Calculated properties

r²SCAN+U run on Ca2CrO4(100) surface (space group Pna21) finished: anion-site hydrogen adsorption energy ΔE_ads = -0.87 eV
HSE06 run on BaCaNb4N8 (space group P-31m) finished: calculated min. direct gap = 3.45 eV
r²SCAN, from the Fermi surface run on FeCo2 (space group I4/mmm) finished: average plasma frequency ω_p = 7.21 eV
r2SCAN run on TlSrVO4 (space group P212121) finished: net magnetic moment μ = 0.00 Bohr magnetons per atom
r2SCAN run on LaMg12 (space group I4/mmm) finished: E_f = -0.07 eV atom⁻¹
r²SCAN+rVV10 run on HfTe4 (space group P21/m) finished: bulk modulus K = 24 GPa
r²SCAN+rVV10 run on AgZn2BO4 (space group I-42m), neutral V(O), O-rich conditions finished: E_f = 3.76 eV
r2SCAN run on Cu10Cd3Zn2Sn5S20 (space group C2) finished: elastic shear modulus = 28 GPa, elastic modulus = 74 GPa
optB86b-vdW run on 3R-niobium(IV) sulfide finished: calculated band gap = 0.00 eV; vs experiment: NbS2 (P63/mmc): band gap 0 eV (a metal, no gap)
r2SCAN run on BaAuGa2Ge (space group I4mm) finished: bulk modulus K = 63 GPa
r2SCAN run on Ti4Zn3Al (space group Pmmm) finished: calculated band gap = 0.00 eV
r²SCAN+rVV10 run on HoIn15Sb16 (space group Cm) finished: E_f = -0.22 eV atom⁻¹
r²SCAN+rVV10 run on BaGa2Sb2(100) surface (space group Pnma) finished: γ_surf = 0.57 J m⁻²
HSE06 run on KLiGd2Mo4O16 (space group C2/c) finished: calculated min. direct gap = 4.75 eV
r2SCAN run on D019 GdAl3(30-31) surface finished: WF = 3.75 eV
r²SCAN+rVV10 run on Bi2MgTe4 (space group R-3m) finished: E_f = -0.47 eV atom⁻¹